DFT results

Compound	Space group	Case	Functional	Result	measured
CdHgSe2	P-4m2	+1% biaxial strain in the (001) plane, other dimensions held	WC	lowest ω_opt(Γ) (< 0 if imaginary) 28.44 cm⁻¹	-
TiSi2O6	C222	-	PET-OMat-S+D3(BJ) (machine-learned potential)	V/N 16 Å^3/atom	-
Ta3NbRu4	Pmmm, #47	1.5 GPa	r2SCAN meta-GGA	longest Nb–X distance (X = first-shell neighbor) 3.396 Å; relative volume variation -0.575 %	-
Bi2O2Se	R3m, #160	at the lattice parameters of Bi2O2Te	HSE06@PBE	calculated band gap 1.8 eV	-
Sn2ZrTiO4S2	I4mm	-	DFT-LDA	heat of formation -2.2 eV atom⁻¹	-
1T-PtSe2	-	-	r2SCAN+rVV10	average DOS within approximately ±0.2 eV of the Fermi level 0.141 states/eV per atom; isotropic shear modulus μ (Hill approximation) 28.99 GPa; isotropic Young's modulus in the Voigt–Reuss–Hill (VRH) scheme 71.15 GPa; stiffness matrix element C11 178.6 GPa; stiffness matrix element C12 57.47 GPa; stiffness matrix element C13 29.12 GPa	-
Sn2GeTe3	P-3m1, #164	-	r2SCAN+SOC	V/N 30 Å^3/atom	-
TaWS4	P-6m2, #187	-	rVV10	V/N 19 Å^3/atom	-
antifluorite Mg2Ge	-	-	r2SCAN+rVV10	conduction-band effective mass 0.24 m_e	electron mass = 0.18 m_e (quoted in a review)
trigonal Ge2Sb2Te5	-	-	rev-vdW-DF2	V/N 30 Å^3/atom	-
V3Co3SnGeSi2	Pm, #6	-	PET-OMat-S (machine-learned potential)	V/N 14 Å^3/atom	-
Na4NiFe2O6	C2/m, #12	-	PBE+U	heat of formation -1.5 eV atom⁻¹	-